DFT results

## ZrSiC2 (space group R3m, #160), +3.6% biaxial strain in the (0001) plane, indexed on the ordered cell
HSE06@PBE results
theoretical largest eigenvalue gap in the neighborhood of the Fermi level: 2.001 eV
theoretical HOMO-LUMO energy gap ΔE_HL: 2.001 eV

## PtCo2Si6 (space group Immm)
DFT (PBE) results
unit-cell parameter a: 3.850 Å
lattice parameter b: 5.649 Å
lattice parameter c: 11.54 Å

## MoSeTe (space group P3m1, #156)
HSE06@PBE results
theoretical minimum vertical band gap: 1.315 eV

## (10-10) 4H-ZnS surface, 10.0 Å thick
DFT (PBE) results
electron affinity (EA): 3.94 eV
measured: ZnS (phase not stated): electron affinity = 3.9 eV (300 K)

## (001) rock-salt SrO surface (space group Fm-3m, #225), 15.6 Å thick
LAK results
IP: 3.86 eV

## (110) ordered PbS0.5Se0.5 surface (space group P4/mmm, #123), 6.1 Å thick
DFT (PBE) results
theoretical electronic band gap: 1.46 eV
measured: bulk PbS0.5Se0.5 (alloy, Fm-3m): band gap = 0.33 eV (300 K)

## ZnLaSbO (space group P4/nmm, #129), N_O defect, 1 out of 8
DFT (PBE) results
unit-cell parameter a: 4.235 Å
lattice parameter c: 9.851 Å
⟨d⟩ from the doped site to its 4 NNs: 2.360 Å
per-atom volume change ΔV/V_0: 1.585 %

## zinc-blende HgTe
DFT (PBE) results
unit-cell parameter a: 6.644 Å
D_calc: 7.432 g cm⁻³
average distance from each atom to its closest neighbor: 2.877 Å
closest atom–atom distance: 2.877 Å
measured: a = 6.43 Å (300 K), density = 8.079 g/cm³ (single crystal, 290 K)

## ScNbC2 (space group R-3m), (11-20) surface, 4.8 Å film
DFT (PBE) results
Fermi-level density of states: 0.536 states/eV per atom

## Cs6O2ICl (space group P-6m2), (11-20) surface, 8.1 Å film
DFT-LDA results
remark: doubtful: it includes the strain energy of another functional's geometry
surface energy γ: 0.14 J/m²

## (11-20) MoHfCN surface (space group P3m1, #156), 4.4 Å thick
DFT-LDA results
surface energy γ: 3.15 J/m²

## Ga4PAs2Sb (space group P3m1, #156), As_Ga[0] defect (next to 3 As and 1 P), 32-atom supercell
DFT (PBE) results
average outward displacement of the defect's nearest neighbors: 0.103 Å
maximum host-atom displacement Δr_max: 0.131 Å

## ordered GaAs0.8Sb0.2 (space group Cm, #8)
PET-MAD-S 1.6 (machine-learned potential) results
K_0: 60 GPa

## VTa2C3 (space group Immm, #71)
MACE-MPA-0 (machine-learned potential) results
remark: without LO-TO splitting
top zone-centre optical mode: 664 cm⁻¹

## AlGaNP (space group Cm, #8)
PET-OMAD-S (machine-learned potential) results
minimum optical phonon frequency ω_min at the Γ point (imaginary modes negative): 84.52 cm⁻¹

## (11-20) ordered PbS0.75Se0.25 surface (space group R-3m, #166), 6.4 Å thick
DFT (PBE) results
surface energy γ: 0.52 J/m²

## (10-10) Zr3Nb2HfC3N3 surface (space group P31m, #157), 9.5 Å thick
DFT (PBE) results
surface energy γ: 2.81 J/m²

## Cu2NiCo (space group Cm, #8), Pt_Ni defect (next to 4 Co, 6 Cu and 2 Ni), 25% Pt doping
DFT (PBE) results
unit-cell parameter a: 8.462 Å
lattice parameter b: 2.537 Å
lattice parameter c: 8.889 Å
⟨d⟩ from the doped site to its 12 NNs: 2.584 Å
per-atom volume change ΔV/V_0: 3.175 %

## (11-20) ordered InAs0.5Sb0.5 surface (space group P3m1, #156), 6.7 Å thick
r2SCAN meta-GGA results
IP: 5.21 eV

## (001) rock-salt ScC surface, 9.3 Å thick
r2SCAN meta-GGA results
workfunction: 4.19 eV

## Si clathrate VIII, V_Si[0] defect (site 4 of 4), 46-atom supercell, referenced to the pure elements
spline MEAM (force field) results
E_form: 2.54 eV

## InCuSe2 (space group R3m, #160)
PET-OMat-S (machine-learned potential) results
Hill shear modulus: 19.14 GPa
VRH-averaged elastic modulus E: 50.86 GPa
second-order elastic constant C11: 86.77 GPa
second-order elastic constant C12: 41.60 GPa
second-order elastic constant C13: 26.35 GPa
second-order elastic constant C33: 85.35 GPa
measured: InCuSe2 (I-42d): shear modulus = 21.81 GPa (polycrystal, 295 K, from pulse-echo speeds of sound), Young's modulus = 58.94 GPa (polycrystal, 295 K, from pulse-echo speeds of sound)

## WVS3Te (space group Pmn21), sheet, 2 layers
PBE+D3(BJ) results
average distance from each atom to its closest neighbor: 2.421 Å
geometric thickness (center to center of the outermost atoms): 9.639 Å
average layer spacing d_avg: 6.213 Å

## (11-20) ordered AlP0.5As0.5 surface (space group P3m1, #156), 7.9 Å thick
DFT (PBE) results
electron affinity (EA): 3.99 eV

## Sn2GeSi (space group R3m), (11-20) surface, 4.3 Å film, hydrogen-capped
DFT (PBE) results
electron affinity (EA): 3.33 eV

## WNbO4 (space group P-42_1m, #113)
WC results
remark: doubtful: it includes the strain energy of another functional's geometry
formation enthalpy: -2.30 eV/atom

## Ag (space group Fm-3m), (001) surface, 6.1 Å film
DFT (PBEsol) results
average distance from each atom to its closest neighbor: 2.839 Å
film thickness (nucleus to nucleus): 3.980 Å
closest atom–atom distance: 2.839 Å

## MnFe2Co3P3 (space group Amm2)
PET-OMat-S (machine-learned potential) results
atomic volume: 11.0 Å^3/atom

## CoVSi (space group F-43m, #216)
MS2 results
theoretical electronic band gap: 0.95 eV

## Al5NiW2 (space group P4/mmm, #123)
DFT (PBEsol) results
remark: doubtful
density of states within about 0.4 eV of the Fermi energy: 0.485 states/eV per atom
spin polarisation of the electronic states near the Fermi level: -11.49 %

## LiZrTa (space group P63/mmc), (10-10) surface, 12.4 Å film
optB88-vdW results
remark: doubtful: it includes the strain energy of another functional's geometry
surface energy γ: 1.52 J/m²

## δ-TiH2 (space group Fm-3m, #225), V_Ti[0] defect, 48-site supercell, μ_H at the H-rich limit
PET-OMat-S (machine-learned potential) results
E_form: 0.56 eV